Simulation summary

crystal, symmetry, system, method, remark, result, observed
orthorhombic ditungsten nitride, Pmmn, -, r2SCAN meta-GGA, -, theoretical density 17.50 g/cm3; mean distance to the closest neighbouring atom 2.134 angstrom; lattice parameter a 2.875 angstrom; b 4.186 angstrom; unit-cell edge length c 6.021 angstrom; d_avg (W site to first-shell neighbours) 2.175 angstrom, "W2N (cubic, Fm-3m): density 17.7 g/cm³"
Zr2AuAl3, R-3m, -, GAM, -, ΔE_f -0.55 eV atom⁻¹, -
trigonal Ge₃SSe₅, P3m1, -, rVV10, -, theoretical density 5.117 g/cm3; mean distance to the closest neighbouring atom 2.598 angstrom; lattice parameter a 3.651 angstrom; unit-cell edge length c 18.12 angstrom; average distance from the Ge site to its 6 nearest neighbors 2.603 angstrom, -
cubic LiCa₄B₃N₆, Im3̄m, -, SCAN+rVV10, -, V/N 12.6 Å³ per atom, volume 12.86 Å³/atom (diffraction)
rhombohedral Ti₂NAs, R3m, -, DFT (PBEsol), -, C13 135.1 GPa; C33 357.2 GPa; C44 158.4 GPa; directionally averaged bare plasma frequency 2.532 eV; basal-plane Drude plasma energy ħω_p 2.584 eV; c-axis Drude plasma frequency 2.425 eV, -
MgZn2Sc2O6, R3m, -, DFT (PBEsol), -, V/N 12.1 Å³ per atom, -
Pb4CdSTe4, R-3m, +1% uniaxial strain along [1-100], r2SCAN+rVV10, -, computed direct band gap 0.917 eV, -
cubic BaOsO₃, Pm3̄m, 4 GPa, CHGNet 0.3.0 (machine-learned potential), -, lowest optical phonon frequency at Γ (imaginary shown as negative) 89.07 cm^-1, -
trigonal TaWMo₂S₈, P3m1, -, rVV10, without LO-TO splitting, ω_max(Γ) 435 cm^-1, -
orthorhombic W₂NiB₂, Immm, -, DFT-LDA, -, electronic density of states near the Fermi level (within about 0.2 eV) 0.299 states/eV per atom, -
rhombohedral In₃AlPAs₃, R3m, -, HSE06 hybrid DFT, -, computed direct band gap 1.055 eV, -
NaLi7O4, Imm2, -, r2SCAN meta-GGA, -, direction-averaged hole mass m_h (harmonic mean) 1.784 m₀; highest phonon frequency at q = 0 for the cell used in the calculation 680.0 cm^-1, -